Computed values

With DFT (r2SCAN), we obtain for monoclinic Li2SO4·H2O (P2_1) a mean atomic volume of 10.2 Å3/atom. Experimentally, it has a volume of 10.33 Å³/atom (diffraction).

With DFT (r2SCAN), we obtain for α-sodium thiophosphate (remark: the highest of several in any direction) a wavenumber of the LO mode at the zone centre of 558 cm^-1.